1. GeTiSe3 in R-3, at 4.5 GPa: sX-LDA (remark: doubtful: a missing or small moment may come from starting with too little spin, or none) largest atomic spin magnetic moment 0.002 μ_B
2. Cr$_{2}$OTeBr$_{2}$ in Pmmn, at 1 GPa: HSE12 largest atomic spin magnetic moment 3.315 μ_B
3. Cs$_{2}$NaFeClF$_{5}$ in I4mm: r2SCAN largest atomic spin magnetic moment 4.223 μ_B
4. KMnVF$_{6}$ in P312: rev-vdW-DF2+U largest atomic spin magnetic moment 4.690 μ_B
5. CrBr$_{2}$ in C2/m: LDA largest atomic spin magnetic moment 3.979 μ_B
6. Ba$_{3}$IrO$_{6}$ in C2/m: vdW-DF-cx largest atomic spin magnetic moment 1.437 μ_B
7. Sr$_{2}$RuFeO$_{6}$ in C2/m: r2SCAN largest atomic spin magnetic moment 3.992 μ_B
8. Ba$_{2}$MnSe$_{4}$ in Fmmm, -1% uniaxial strain along [100]: HSE06 (remark: not the ground state) largest atomic spin magnetic moment 3.833 μ_B
9. LaFeSe$_{3}$ in Pnma, spins alternating (110) planes: r2SCAN largest atomic spin magnetic moment 3.584 μ_B, energy relative to the ferromagnetically initialized state -203.2 meV per Fe atom
10. MnCr2TiSe6 in R3: HSE06 largest atomic spin magnetic moment 4.392 μ_B
11. perovskite TlMnF$_{3}$, +2% uniaxial strain along [001]: PBEsol largest atomic spin magnetic moment 4.479 μ_B, magnetocrystalline anisotropy energy E$_{MCA}$ (positive favors an easy axis) -0.002 meV/atom, K$_{MCA}$ (> 0 for an easy axis) -0.021 MJ/m³, orbital moment m$_{orb}$ of the most strongly magnetic element 0.000 μ_B, strain-induced change in total energy 1.202 meV/atom, uniaxial stress (tension positive) 1.522 GPa; vs measured: unstrained TlMnF3 (Pm-3m): ordered moment 4.9 μB (for Mn, neutron powder diffraction)
12. Cs2CaMn2Te4 in C2/m, +0.8% biaxial strain in the (010) plane: PBEsol largest atomic spin magnetic moment 3.944 μ_B, strain-induced change in total energy 0.553 meV/atom, average in-plane stress (tensile positive) 0.350 GPa
13. LiCrS$_{2}$ in C2/m: mBJ largest atomic spin magnetic moment 2.702 μ_B; vs measured: LiCrS2 (phase not stated): ordered moment 2.26 μB (for Cr, 4.2 K)
14. EuBr$_{3}$ in Cmcm: HSE06+D3(BJ) largest atomic spin magnetic moment 6.009 μ_B
15. Sc$_{2}$MnZrO$_{6}$ in R3: BEEF-vdW largest atomic spin magnetic moment 4.460 μ_B
16. Tl$_{2}$MnSnTe$_{4}$ in I$\bar{4}$2m, +1% biaxial strain in the (001) plane: PBEsol largest atomic spin magnetic moment 3.973 μ_B, strain-induced change in total energy 0.689 meV/atom, average in-plane stress (tensile positive) 0.438 GPa